vdW-DF run on Ta₃Cu₂Al₃ in P3m1, #156 (remark: doubtful: it includes the strain energy of another functional's geometry) finished: E_form = -0.01 eV atom⁻¹
MS2 run on LiGeP in P3m1, #156 finished: average volume per atom = 18.9 Å^3/atom
GGA-PBEsol run on Ti3NbC3N in Amm2 finished: softest optical mode frequency at q = 0 (negative if unstable) = 193.2 cm⁻¹, electron-phonon coupling parameter = 0.491, electron MFP at room temperature = 6.531 nm
r²SCAN run on RbMgRhH₆ in F4̄3m, #216 (remark: doubtful) finished: hole conductivity effective mass (directional harmonic mean) = 4.293 mₑ
DFT-LDA run on Mg₃P₂ in P3̄m1, #164 finished: average volume per atom = 19.0 Å^3/atom [observed: Mg3P2 (Pn-3m): volume 20.75 Å³/atom (diffraction)]
HSE run on V5Fe in P4/mmm finished: softest optical mode frequency at q = 0 (negative if unstable) = 103.7 cm⁻¹
DFT-LDA run on stannite-type Cu₂ZnSnS₄ finished: softest optical mode frequency at q = 0 (negative if unstable) = 76.77 cm⁻¹
TM run on CsCl-type RuSi, strained +1.12% in shear between [110] and [001] finished: electronic density of states near the Fermi level (within about 0.2 eV) = 0.113 states/eV per atom, total energy per atom referenced to zero strain = 0.439 meV atom⁻¹, tangential stress = 1.052 GPa